Computed values

Within PET-OMat-S (machine-learned potential), the (10-10) surface of HfTa2C3 (P-3m1) (5.5 Å film) is found to have a surface energy γ of 3.43 J/m^2.
The (100) surface of Al3B2P5 (Imm2) (3.6 Å film) was studied in DFT-PBEsol, where its electron affinity (EA) equals 4.25 eV.
A zinc substitutional on aluminum (site 1 of 3) in akdalaite (HAl₅O₈) (on 1 of 10 sublattice sites) was studied in DFT-PBE, where its calculated largest eigenvalue gap in the neighborhood of the Fermi level equals 4.277 eV and its calculated E_LUMO − E_HOMO equals 0.000 eV.
MgBeO₂ (Cm, #8) was studied in DFT-PBE, where its electron effective mass m* equals 0.42 m_0.
Within DFT-r2SCAN, C substituting for N (next to 3 Si) in Ge3Si3N8 (P-6) (1 in 16) is found to have a net spin magnetic moment per cell of 0.999 μ_B and a maximum local spin moment of 0.395 μ_B.
SnGeSi₄N₈ (Pm, #6) was studied in HSE06+D3(BJ), where its calculated largest eigenvalue gap in the neighborhood of the Fermi level equals 4.082 eV and its calculated E_LUMO − E_HOMO equals 4.082 eV.
In experiments on MgZnO2 (alloy, P63mc), the band gap is 4.5 eV (film). MgZnO₂ (R3̄m, #166) was studied in r2SCANh, where its calculated largest eigenvalue gap in the neighborhood of the Fermi level equals 4.297 eV and its calculated E_LUMO − E_HOMO equals 4.297 eV.
In the lab, bulk Pd (Fm-3m) shows a band gap of 0 eV (a metal, no gap). a (101̄0)-oriented hcp Pd surface (d_slab = 9.6 Å) was studied in BLYP, where its calculated energy gap equals 0.00 eV.
As measured, YTaO4 (P2/c) has a Young's modulus of 182 GPa (film, nanoindentation). YTaO₄ (P2₁, #4) was studied in DFT-PBE, where its mh* (harmonic average over directions) equals 1.847 m_0, its GH equals 80.37 GPa, its VRH-averaged elastic modulus E equals 206.0 GPa and its maximum zone-centre phonon frequency ω_max of the modelled cell equals 759.2 cm-1.
Within DFT-PBE, the (010) surface of MnP-type PdSi (Pnma) (6.9 Å film) (remark: doubtful: it includes the strain energy of another functional's geometry) is found to have a surface energy γ of 1.39 J/m^2.
Hg₄TeSe₃ (P4̄3m, #215) was studied in Stillinger-Weber (force field), where its bulk elastic modulus equals 49 GPa.
Within DFT-PBEsol, Sn₃Ge₃P₂N₆ (P6̄, #174) (remark: doubtful: the cell and its end members may not have kept one structure) is found to have an alloy formation enthalpy from the P6̄ parent compounds Sn₃Ge₃N₈ and Sn₃Ge₃P₈ of 131.7 meV per atom.
In the lab, BaO (Fm-3m) shows a band gap of 4.0 eV (rocksalt). Within PW91, rock salt BaO is found to have a calculated energy gap of 2.14 eV.
CdGeI₆ (P312, #149) was studied in PBE+D3(BJ), where its calculated energy gap equals 0.00 eV.
GeHfSiN₄ (Pm, #6) was studied in PET-OMAD-S (machine-learned potential), where its Debye temperature from elastic constants equals 430.7 K.
A neutral S vacancy (next to 2 Hf and 1 Nb) in a sheet of HfNbS4 (under +1% of biaxial strain in its plane, 36-atom cell) was studied in DFT-PBEsol, where its calculated largest eigenvalue gap in the neighborhood of the Fermi level equals 0.424 eV and its calculated E_LUMO − E_HOMO equals 0.029 eV.
A sheet of InTe (P63/mmc) (3 layers) was studied in r2SCAN+rVV10, where its cleavage energy Ecl equals 0.23 J/m^2.
Within WC, a neutral arsenic antisite on the indium site (site 1 of 6) in In₆PAs₃Sb₂ (P3m1, #156) (supercell of 36 atoms) is found to have a DOS within ~0.4 eV of EF of 0.490 states/eV per atom.
A two-dimensional (2D) nanosheet of 1T-SnSSe (number of layers: 3) was studied in r2SCAN+D3(BJ), where its mean distance to the closest neighbouring atom equals 2.627 Å, its thickness between the outermost atoms equals 15.25 Å and its avg. interlayer spacing equals 6.107 Å.
A slab cut parallel to the (110) plane of InAs (about 11 Å thick, with phosphorus in place of the outermost arsenic) was studied in DFT-PBE, where its VBM depth below vacuum equals 5.02 eV.
Within DFT (LDA), InGa₄AlSb₆ (Pm, #6) is found to have a volume per atom of 28.9 Å^3/atom.
Within PW91, ZrTiW₁₂ (Cmmm, #65) (remark: doubtful: it includes the strain energy of another functional's geometry) is found to have an enthalpy of formation of 0.01 eV atom⁻¹.
Within DFT (LDA), AlGaN2 (P4/mmm) is found to have a volume per atom of 8.7 Å^3/atom.
Cu substituting for Ru in FeSi-type RuSi (P213) (1 in 32) was studied in PET-OMat-S (machine-learned potential), where its substitutional energy equals 0.86 eV.